Calculated properties

compound	space group	case	theory	remark	result	measured
rocksalt cesium bromide	-	-	PBE+D3(BJ)	-	average high-frequency dielectric constant 2.578; mean long-wavelength refractive index 1.606; birefringence n∥ − n⊥ relative to the optic axis 0.000	CsBr (Pm-3m): electronic permittivity 2.8, refractive index 1.67 (at 3000 nm)
cubic perovskite CsCdF3	Pm-3m	+2.4% uniaxial strain along [001]	PBE	doubtful	directionally averaged hole effective mass (harmonic mean) 1.104 m_e	-